Simulation summary

Formula  Symmetry  System  Functional  Remark  Result  measured
orthorhombic ScGaN2  Pmmn  -  r²SCAN+rVV10  -  calculated smallest direct gap 1.924 eV  -
monoclinic CdMgZn3S2Te3  Cm  -  WC  doubtful: it includes the strain energy of another functional's geometry  enthalpy of mixing ΔH_mix from the Cm end members CdZn4S2Te3 and CdMg4S2Te3 -20.81 meV per atom  -
tetragonal AgAu  P4/nmm  -  HSE06 hybrid DFT  -  density of states N(E) averaged over approximately EF ± 0.2 eV 0.249 states/eV per atom  -
tetragonal Pt2CuAl  P4/mmm  -  r2SCAN meta-GGA  -  volume 13.8 Å³ per atom  -
orthorhombic TiNiB4  Cmmm  -  PBEsol+DMFT  -  highest long-lived on-site d-electron moment in the paramagnetic (PM) phase 0.067 μ_B; maximum short-time (τ = 0) d-shell moment 1.538 μ_B; quasiparticle mass enhancement 1.139  -
triclinic ZnGaAlS3O  P1  -  HISS  -  longitudinal sound speed in the polycrystalline material 5.717 km/s; S-wave velocity of the polycrystalline material 3.186 km/s; elastic-constant Debye temperature TD 398.4 K  -
orthorhombic Ca2SeF2  Fmmm  -  PET-MAD-S 1.6+D3(BJ) (machine-learned potential)  -  volume 17.4 Å³ per atom  -
HgIn4P4S  R3m  -  SevenNet-0+D3(BJ) (machine-learned potential)  -  frequency of the lowest Γ-point optical mode (negative values denote imaginary frequencies) 19.66 1/cm  -
MgPbSeS  P1  -  DFT (PBEsol)  doubtful: it relaxed to a cell whose proportions differ from the given one's by over 8%; without LO-TO splitting  highest phonon wavenumber at q = 0 (without LO–TO splitting) 358 1/cm  -
tetragonal Ni2CuSn  I4/mmm  (001) biaxial strain, ε∥ = +2%, ε⊥ = 0  PET-MAD-S 1.6 (machine-learned potential)  without LO-TO splitting  highest phonon wavenumber at q = 0 (without LO–TO splitting) 218 1/cm  -
orthorhombic InGaAsSb  Pmm2  -3% axial strain in the [100] direction  MACE-MPA-0+D3(BJ) (machine-learned potential)  without LO-TO splitting  highest phonon wavenumber at q = 0 (without LO–TO splitting) 240 1/cm  -
MgAuIn  F-43m  -  DFT (PBEsol)  -  bulk elastic modulus 73 GPa  -
monoclinic RbFeSe2  C2/c  -  DFT (PBEsol)  -  largest on-site spin moment 2.743 μ_B  ordered moment = 2.66 μB (for Fe, by neutron diffraction)
tetragonal ZrCoGe2  P4/nmm  -  DFT (PBEsol)  -  elastic constant C33 189.8 GPa; elastic constant C44 105.2 GPa; ν_VRH 0.244; longitudinal sound speed in the polycrystalline material 5.709 km/s; S-wave velocity of the polycrystalline material 3.320 km/s; elastic-constant Debye temperature TD 438.7 K  -
tetragonal MgIrGa  I4mm  (001) plane strained biaxially by -1%  DFT (PBEsol)  -  volume 14.9 Å³ per atom  -
Ba5P4  Cmce  +3% biaxial strain in the (001) plane, other dimensions held  HSE06 hybrid DFT  -  calculated smallest direct gap 1.796 eV  -